{"compound": "hcp Re", "method": "GGA-PBEsol", "density of electronic states g(E) within roughly 0.2 eV on either side of the Fermi level [states/eV per atom]": 0.780, "Fermi-surface average of v_F [10⁵ m/s]": 5.165}
{"compound": "trigonal CsRb2I3", "space_group": "P-3m1", "method": "PET-OMAD-S (machine-learned potential)", "shear sound speed (polycrystalline) [km s⁻¹]": 1.311, "Debye characteristic temperature from elastic data [K]": 123.8}
{"compound": "tetragonal TiHfCO", "space_group": "P4/mmm", "method": "GGA-PBEsol", "cell volume per atom [A^3/atom]": 10.8}
{"compound": "Ni3Sc2S2", "space_group": "R-3m", "method": "MACE-MPA-0 (machine-learned potential)", "formation energy per atom [eV per atom]": -0.75}
{"compound": "InAlSb2", "space_group": "R3m", "method": "GGA-PBEsol", "c33 [GPa]": 90.59, "c44 [GPa]": 21.61, "Hill-averaged Poisson ratio": 0.282, "Vickers hardness (empirical model) [GPa]": 3.689, "longitudinal acoustic velocity (polycrystalline average) [km s⁻¹]": 4.005, "shear sound speed (polycrystalline) [km s⁻¹]": 2.206}
{"compound": "fluorite-type LuH2", "space_group": "Fm-3m", "experiment": "highest zone-centre phonon = 1200 cm⁻¹ (powder, Raman spectroscopy)", "method": "GGA-PBEsol", "remark": "without LO-TO splitting", "top zone-centre optical mode [cm⁻¹]": 1205}
{"compound": "hcp Cd", "space_group": "P63/mmc", "method": "GGA-PBEsol", "in-plane ρλ product [10⁻¹⁶ Ω m²]": 12.19, "c-axis resistivity–mean free path product [10⁻¹⁶ Ω m²]": 11.50}
{"compound": "hexagonal ScAuGa", "space_group": "P6_3mc", "method": "PET-OMat-S (machine-learned potential)", "formation energy per atom [eV per atom]": -0.74}